Simulation summary

## ordered TiW0.5Mo0.5Si2 (space group Pm, monoclinic), (001) biaxial strain, ε = +1%
GGA-PBE results
DOS within ~0.2 eV of E_F: 0.500 states/eV per atom
elastic strain energy: 2.468 meV per atom
mean in-plane stress σ_∥ (positive = tensile): 3.082 GPa

## Pb4C3Ge (space group Amm2, orthorhombic)
r2SCAN+rVV10 results
remark: doubtful: it includes the strain energy of another functional's geometry
E_form: 1.3 eV per atom

## B2 CoAl (space group Pm-3m), +1.5% uniaxial strain along [111]
GGA-PBE results
average volume per atom: 12 A^3/atom

## Pt (space group Fm-3m)
GGA-PBE results
average volume per atom: 16 A^3/atom
expt.: volume 15.08 Å³/atom (diffraction)

## CaB2MnO6 (space group R-3)
PBE+U results
maximum spin magnetic moment on a single atom: 3.180 Bohr magnetons

## cubic cesium lead tribromide (space group Pm-3m, cubic), (111) biaxial strain, ε = -2%
HSE results
calculated energy band gap: 2.2 eV

## hafnium diboride (space group P6/mmm, hexagonal), at the lattice parameters of TiB2
DFT-LDA results
calculated energy band gap: 0.0 eV
expt.: unstrained HfB2 (P6/mmm): band gap 0 eV (a metal, no gap)

## CuAu-ordered AlGaN2 (space group P-4m2), +2% biaxial strain in the (001) plane
r2SCAN+D3(BJ) results
average volume per atom: 11 A^3/atom

## PtPdGeSi (space group Pmc21)
RPBE results
E_form: -0.5 eV per atom

## CrTiZrN3 (space group Imm2), +0.5% biaxial strain in the (001) plane
GGA-PBE results
magnetic moment: 0.4 Bohr magnetons per atom

## ordered BaSc2Hf0.5Zr0.5O6 (space group Pm, monoclinic)
GGA-PBEsol results
E_form: -3.4 eV per atom

## Tl3AsS3 (space group R3m, rhombohedral), (11-20) biaxial strain, ε = +2%
GGA-PBEsol results
remark: doubtful
mean high-frequency relative permittivity: 10.78
directionally averaged long-wavelength refractive index: 3.283

## Al2PAs (space group P3m1), -1% biaxial strain in the (0001) plane
DFT-LDA results
elastic strain energy: 2.407 meV per atom
mean in-plane stress σ_∥ (positive = tensile): -1.851 GPa

## alpha-germanium monotelluride (space group R3m, rhombohedral), uniaxial strain ε = +2.4% along [0001]
HSE06@PBE results
remark: doubtful: the step to a band edge, which was taken from another method's bands, may not hold here
calculated energy band gap: 0.6 eV
expt.: unstrained GeTe (R3m): optical gap 0.5 eV

## Sc2AuCdGe2 (space group Pmm2)
GGA-PBEsol results
calculated energy band gap: 0.0 eV

## ZrSiC2 (space group P3m1, trigonal), uniaxially strained by +3% along [1-100], zero transverse strain
GGA-PBE results
remark: without LO-TO splitting
highest Γ-point phonon frequency: 806 cm⁻¹

## RhCo3 (space group Cmmm, orthorhombic)
GGA-PBE results
E_form: 0.1 eV per atom

## tellurium (space group P3121, trigonal)
r²SCAN results
remark: without LO-TO splitting
highest Γ-point phonon frequency: 141 cm⁻¹
expt.: highest zone-centre phonon 142 cm⁻¹ (Raman)

## ordered MoS0.5Se1.5 (space group P3m1, trigonal), (0001) biaxial strain, ε = +1%
PBE+D3(BJ) results
remark: doubtful
electron effective mass m*: 0.60 m0

## indium monosulfide (space group P63/mmc, hexagonal)
PBE+D3(BJ) results
average volume per atom: 26 A^3/atom
expt.: InS (Pnnm): volume 23.29 Å³/atom (diffraction)

## β-NiMn, under an applied pressure of 20 GPa
GGA-PBEsol results
calculated energy band gap: 0.0 eV
expt.: NiMn (L1_0, P4/mmm) at ambient pressure: band gap 0 eV (a metal, no gap)

## Lu2LaAlO6 (space group I4/m)
GGA-PBEsol results
remark: doubtful
hole conductivity effective mass (directional harmonic mean): 1.509 m0

## B2NP (space group R3m, rhombohedral)
GGA-PBEsol results
a-axis length: 2.893 angstrom
lattice parameter c: 14.41 angstrom
theoretical density: 3.175 g/cc
mean nearest-neighbour distance: 1.684 angstrom
shortest B nearest-neighbour distance: 1.575 angstrom
longest B bond length in the first coordination shell: 1.960 angstrom

## PbSi5N8 (space group R-3m, rhombohedral)
GGA-PBE results
calculated energy band gap: 1.0 eV